Compound	Symmetry	measured	Functional	Result
Cr₄Al	#166	-	hybrid DFT (HSE06)	theoretical lowest direct bandgap 0.87 eV
GeSi₂N₄	#9	-	hybrid DFT (HSE06)	theoretical lowest direct bandgap 5.33 eV; theoretical E_g (with SOC) 5.24 eV
Na₂Mg₂Al(PO₄)₃	#45	-	hybrid DFT (HSE06)	theoretical lowest direct bandgap 6.95 eV
Li₃Ta₃OS₂F₁₂	#63	-	r2SCANh	theoretical lowest direct bandgap 3.75 eV; theoretical E_g (with SOC) 3.55 eV; ρ_calc 3.64 g/cm^3; E_hull (compound itself excluded from the hull) 57 meV atom⁻¹
InGa₂S₃	#58	-	hybrid DFT (HSE06)	theoretical lowest direct bandgap 2.41 eV
BeW3O7	P63	-	r2SCANh	theoretical lowest direct bandgap 1.58 eV; theoretical E_g (with SOC) 1.44 eV; ρ_calc 9.97 g/cm^3
SiO2	C2	SiO2 (P42/mnm): optical gap = 8.75 eV (single crystal, 290 K, optical absorption threshold)	hybrid DFT (HSE06)	theoretical lowest direct bandgap 7.55 eV
Mg2NbO2F3	Pnma	-	hybrid DFT (HSE06)	theoretical lowest direct bandgap 0.76 eV
Cu₂Sc₂O₂SeS	#99	-	hybrid DFT (HSE06)	theoretical lowest direct bandgap 2.45 eV
InGaAl5Sb6As	P1	-	DFT (r2SCAN)	theoretical lowest direct bandgap 1.50 eV
SiP	P-3c1	SiP (Cmc21): band gap = 1.71 eV	r2SCAN+rVV10	theoretical lowest direct bandgap 1.31 eV
Ag₂CdSiTe₄	#82	-	HSE06+D3	theoretical lowest direct bandgap 1.64 eV; theoretical E_g (with SOC) 1.40 eV; ρ_calc 6.00 g/cm^3; E_hull (compound itself excluded from the hull) 11 meV atom⁻¹
PbSb2O6-type CaSb₂O₆	#162	-	hybrid DFT (HSE06)	theoretical lowest direct bandgap 5.10 eV
La₂Zr₃N₆	#12	-	hybrid DFT (HSE06)	theoretical lowest direct bandgap 1.73 eV; ρ_calc 6.30 g/cm^3; E_hull (compound itself excluded from the hull) 76 meV atom⁻¹
CuHgZnInTe₄	#82	-	hybrid DFT (HSE06)	theoretical lowest direct bandgap 0.99 eV
Cs₂NaInAs₂	#72	-	hybrid DFT (HSE06)	theoretical lowest direct bandgap 1.66 eV; theoretical E_g (with SOC) 1.47 eV